DFT results

r2SCAN gives hexagonal Sn₅Si (tin silicide) (space group P6̄2m, hexagonal) a calculated density of 6.834 g cm⁻³, an average nearest-neighbor distance of 3.202 Å, a unit cell dimension a of 5.635 Å, a c of 5.493 Å and a ⟨dNN⟩ (Sn site, 12-fold coordination) of 3.294 Å.
PBEsol predicts that CsKAuSb (space group P21/m) (at 2 GPa) (remark: without LO-TO splitting) has a highest Γ-point phonon frequency of 191 cm-1.
MS-B86bl gives rhombohedral KAsF₆ (space group R3̄, rhombohedral) a volume per atom of 17 Å3/atom. Experimentally, it has a volume of 14.17 Å³/atom (291 K, diffraction).
r2SCAN gives AgAl4 (space group R-3m) a volume per atom of 16 Å3/atom.
PBEsol gives trigonal Li₂SnSTe₂ (space group P3m1, trigonal) a volume per atom of 23 Å3/atom.
MS0 gives trigonal InAl₅P₄As₂ (space group P3m1, trigonal) a volume per atom of 22 Å3/atom.
r2SCAN predicts that orthorhombic Nb₅Zn intermetallic (space group Cmmm, orthorhombic) (remark: without LO-TO splitting) has a highest Γ-point phonon frequency of 233 cm-1.
PBEsol gives tetragonal LiAlCl₄ (lithium aluminum chloride) (space group I4̄, tetragonal) a lowest zone-center optical phonon frequency (negative if imaginary) of 49.75 cm-1.
LDA (VWN) gives RbICl2 (space group R-3m) a harmonic mean of the directional hole effective masses of 1.415 m₀.
MACE-MPA-0 (machine-learned potential) predicts that MoNiAl2 (space group Fm-3m) (+2% biaxial strain in the (001) plane) (remark: without LO-TO splitting) has a highest Γ-point phonon frequency of 323 cm-1.
r2SCAN predicts that NaNbO2 (space group R3m) has a volume per atom of 11 Å3/atom. When NaNbO2 (P63/mmc) is measured, the volume is 11.01 Å³/atom (diffraction).
PBEsol gives hexagonal BaCaOSe (space group P6₃mc, hexagonal) (remark: doubtful) a harmonic mean of the directional hole effective masses of 1.411 m₀.
PET-OMat-S (machine-learned potential) predicts that Sr2CoAuN (space group P4/mmm) has a C44 of 22.25 GPa, a VRH Poisson's ratio of 0.286, an aggregate compressional wave velocity VP of 3.961 km/s, a transverse wave speed cT in a polycrystalline solid of 2.167 km/s and a ΘD (elastic) of 260.4 K.
PET-OMAD-S (machine-learned potential) predicts that MgCd2HgTe4 (space group I-42m) has a bulk modulus K of 38 GPa.
r2SCAN0 gives tetragonal LaZnPO (space group P4/nmm, tetragonal) a computed direct gap Eg,dir of 2.373 eV. In the lab, it shows a band gap of 1.5 eV (approximate).
r2SCAN+rVV10 predicts that trigonal GaB₂NAs₂ (space group P3m1, trigonal) (1.5 GPa) has a computed direct gap Eg,dir of 0.261 eV.
HSEsol predicts that tetragonal Mo₆IrPt intermetallic (space group P4/mmm, tetragonal) has a computed bandgap energy of 0.0 eV.
PET-OMAD-S+D3(BJ) (machine-learned potential) predicts that GaAlTe2 (space group P-6m2) has a bulk modulus K of 36 GPa.
rVV10 gives monoclinic CaGeCl₄ (space group C2/m, monoclinic) a bulk modulus K of 21 GPa.
PBEsol predicts that hexagonal SrPdSb (strontium palladium antimonide) (space group P6̄m2, hexagonal) (under uniaxial strain of +3% in the [11̄00] direction) (remark: without LO-TO splitting) has a highest Γ-point phonon frequency of 189 cm-1.
HSE06 gives Cs2Se (space group Fm-3m) a volume per atom of 50 Å3/atom.
r2SCAN gives trigonal MgZn₃S₃Te (space group P3m1, trigonal) a computed direct gap Eg,dir of 0.585 eV.
HSE06 predicts that LaAgAlIn (space group F-43m) (on the lattice of LaAgZnIn) has a computed bandgap energy of 0.0 eV.
PBEsol gives VCrIr3Mn3 (space group P-6m2) (-2% uniaxial strain along [11-20]) a volume per atom of 12 Å3/atom.